Simulation summary

formula; symmetry; measured; method; remark; volume per atom [Å³/atom]
Tl2O3; Ia-3; volume = 14.65 Å³/atom (diffraction); r2SCAN0; -; 14.3
Bi2Fe4O9; Pbam; volume = 13.34 Å³/atom (diffraction); r2SCAN+D3; D3 may have made this false; 13.4
Nd4InSbS9; P4_32_12, #96; volume = 23.53 Å³/atom (293 K, diffraction); PBEsol; -; 23.3
ferruccite (NaBF4); Cmcm, #63; volume = 12.11 Å³/atom (diffraction); r2SCAN; -; 11.7